Calculated properties

Fe2Mo3O8 (P63mc)
functional: PBEsol
lattice constant a: 5.751 Å
lattice constant c: 9.789 Å
lab value: a = 5.781, c = 10.06 Å (kamiokite)

cubic IrAs3 (iridium triarsenide) (Im-3, no. 204)
functional: PBEsol
lattice constant a: 8.484 Å
lab value: a = 8.467 Å (skutterudite, 298 K)

rhombohedral Fe2O4Yb (R-3m, no. 166)
functional: revPBE+D3
remark: D3 may have made this false
lattice constant a: 3.428 Å
lattice constant c: 25.462 Å
lab value: a = 3.455, c = 25.054 Å (diffraction)

MnNi (P4/mmm)
functional: vdW-DF3-opt2
lattice constant a: 2.520 Å
lattice constant c: 3.566 Å
lab value: a = 2.6, c = 3.55 Å (L1_0, small primitive tetragonal cell)

monoclinic BaGa4Se7 (BGSe) (Pc, no. 7)
functional: vdW-DF-cx
lattice constant a: 7.637 Å
lattice constant b: 6.517 Å
lattice constant c: 14.659 Å
cell angle β: 121.17 degrees
lab value: a = 7.625, b = 6.511, c = 14.702 Å (X-ray diffraction, on the paper's own axes)

orthorhombic yttrium trifluoride (Pnma, no. 62)
functional: MS2
lattice constant a: 6.373 Å
lattice constant b: 6.871 Å
lattice constant c: 4.379 Å
lab value: a = 6.354, b = 6.854, c = 4.395 Å (diffraction, on the paper's own axes)

C15 LaRu2
functional: SCAN
lattice constant a: 7.651 Å
lab value: a = 7.702 Å (experimental value quoted from Compton and Matthias)

KLuW2O8 (C2/c)
functional: r2SCAN+D3
lattice constant a: 10.569 Å
lattice constant b: 10.206 Å
lattice constant c: 7.459 Å
cell angle β: 130.73 degrees
lab value: a = 10.576, b = 10.214, c = 7.487 Å (single crystal, single-crystal X-ray diffraction, on the paper's own axes)

double perovskite AgBr6Cs2Tl
functional: optB88-vdW
lattice constant a: 11.166 Å
lab value: a = 11.08 Å

α-calcium silicon nitride
functional: r2SCAN+D4
lattice constant a: 5.102 Å
lattice constant b: 10.160 Å
lattice constant c: 14.765 Å
lab value: a = 5.123, b = 10.207, c = 14.823 Å (150 K, diffraction, on the paper's own axes)

triclinic BaI4O12Pd (P1, no. 1)
functional: PBEsol
lattice constant a: 5.794 Å
lattice constant b: 7.296 Å
lattice constant c: 7.913 Å
cell angle α: 105.23 degrees
cell angle β: 93.67 degrees
cell angle γ: 113.37 degrees

monoclinic AsNb2Rb3Se11 (Cc, no. 9)
functional: HSEsol
lattice constant a: 14.995 Å
lattice constant b: 13.402 Å
lattice constant c: 9.959 Å
cell angle β: 98.95 degrees

schreibersite (triiron phosphide)
functional: optB88-vdW
lattice constant a: 9.049 Å
lattice constant c: 4.374 Å
lab value: a = 9.11, c = 4.463 Å (tetragonal schreibersite-type, single crystal, 300 K, X-ray diffraction)

monoclinic Li2O6TeW (P21/c, no. 14)
functional: vdW-DF2
lattice constant a: 5.499 Å
lattice constant b: 13.481 Å
lattice constant c: 8.648 Å
cell angle β: 124.98 degrees

B2 PtSc
functional: BLYP
lattice constant a: 3.349 Å
lab value: a = 3.268 Å

ZrSe3 (P21/m)
functional: OFR2
lattice constant a: 5.404 Å
lattice constant b: 3.747 Å
lattice constant c: 9.586 Å
cell angle β: 95.67 degrees
lab value: a = 5.411, b = 3.749, c = 9.44 Å (on the paper's own axes)